| compound | space group | system | measured | theory | remark | incompressibility [GPa] |
|---|---|---|---|---|---|---|
| NiRhRu2 | P3m1, #156 | - | - | PBEsol | - | 295 |
| AlInNSb | R3m, #160 | - | - | MACE-MPA-0 (machine-learned potential) | - | 62 |
| GaN2Y | P-4m2, #115 | - | - | LAK | - | 134 |
| CHf2N2Nb | P-3m1, #164 | - | - | r²SCAN | - | 281 |
| IrPt | P4/mmm, #123 | - | Ir0.5Pt0.5 (fcc solid solution, Fm-3m): bulk modulus 321 GPa (300 K, synchrotron XRD in diamond anvil cell) | PBEsol | - | 338 |
| CuAlTe2 | I-42d | - | - | PBEsol | - | 58 |
| Si2N2O | Cmc21 | - | - | PBEsol | - | 126 |
| half-Heusler LiPZn | - | at 6 GPa | - | PET-OMAD-S (machine-learned potential) | - | 91 |
| Al2CuIr | P4/mmm, #123 | - | - | PET-OMat-S (machine-learned potential) | - | 159 |
| Al4AsP3 | P-43m, #215 | - | - | LDA | - | 86 |
| beta-cristobalite O2Si | I-42d, #122 | - | O2Si (amorphous, fused silica): bulk modulus 38 GPa | PBEsol | - | 22 |
| Hg4S3Te | P-43m, #215 | - | - | PET-OMAD-S (machine-learned potential) | - | 52 |
| K8SSe3 | Pm-3m, #221 | - | - | PET-OMAD-S (machine-learned potential) | - | 18 |
| ReW3 | P42/mmc, #131 | - | - | PBEsol | - | 331 |
| zinc-blende GaSb | F-43m, #216 | -1% biaxial strain in the (110) plane | unstrained GaSb (cubic, F-43m): bulk modulus 55 GPa | PBEsol | - | 55 |
| L12 Pt3In | Pm-3m | - | - | PBE | - | 195 |
| delafossite CuInO2 | - | - | - | PBEsol | - | 135 |
| Li2PdO2 | Immm | -2.25% uniaxial strain along [010] | - | PBEsol | - | 106 |
| AlRhRuTa | P4mm, #99 | - | - | PBEsol | - | 235 |
| AgBaFTe | P4/nmm, #129 | - | - | PET-OMAD-S (machine-learned potential) | - | 45 |
| Cs2F6Si | Fm-3m, #225 | - | - | PBEsol | - | 20 |
| C2SiZr | R3m, #160 | - | - | PET-OMat-S (machine-learned potential) | doubtful: the cell is unstable against strain in DFT | 153 |
| AuPd2Sn | P-6m2, #187 | - | - | PBEsol | doubtful: it relaxed to a cell whose proportions differ from the given one's by over 8% | 133 |
| C2MoV | R3m, #160 | - | - | PET-MAD-S 1.6 (machine-learned potential) | - | 212 |